First-principles data

MnFeF$_{5}$ in Ima2 was studied in r2SCAN+U, where its volume equals 12 Å³/atom.

Within r²SCAN, BaSi$_{2}$O$_{2}$N$_{2}$ in P2$_{1}$ is found to have a volume of 14 Å³/atom. Measurements on BaSi2O2N2 (Pbcn) find a volume of 13.27 Å³/atom (diffraction).

Within r2SCAN+rVV10, KTaCl6 in P4/n is found to have a volume of 29 Å³/atom.

HgAu$_{2}$S$_{2}$ in P2$_{1}$ was studied in r2SCAN+rVV10, where its volume equals 22 Å³/atom.

Y2NiZnSi2 in Pmm2 was studied in r²SCAN, where its volume equals 19 Å³/atom.

AgNiF$_{3}$ in Pnma was studied in PBE, where its volume equals 13 Å³/atom.

Within r2SCAN+rVV10, Cs$_{2}$SnI$_{2}$Cl$_{4}$ in I4/mmm is found to have a volume of 35 Å³/atom.

Within PBE, CsAgF$_{3}$ perovskite in I4/mcm is found to have a volume of 19 Å³/atom. In experiments on it, the volume is 17.94 Å³/atom (diffraction).

OsO2F in C2 was studied in r2SCAN+rVV10, where its volume equals 11 Å³/atom.

perovskite calcium stannate was studied in r2SCANh, where its volume equals 12 Å³/atom. In the lab, it shows a volume of 12.42 Å³/atom (diffraction).

Within PBE, SnF$_{3}$ in Imma is found to have a volume of 27 Å³/atom.

Within PBE, Ba$_{2}$GeSe$_{4}$ in P2$_{1}$/m is found to have a volume of 32 Å³/atom. Experimentally, it has a volume of 30.72 Å³/atom (diffraction).

SrMnCu$_{2}$As$_{2}$ in P4/nmm was studied in r²SCAN, where its volume equals 19 Å³/atom.

AlO(OH) in Pmn21 was studied in r2SCAN+D4, where its volume equals 7 Å³/atom. In the lab, AlO(OH) (Pmn21) shows a volume of 7.05 Å³/atom (diffraction).

La2LuAlO6 in C2/m was studied in HSE06, where its volume equals 13 Å³/atom.

Within r²SCAN, MnGeO$_{4}$ in I4$_{1}$md is found to have a volume of 9 Å³/atom.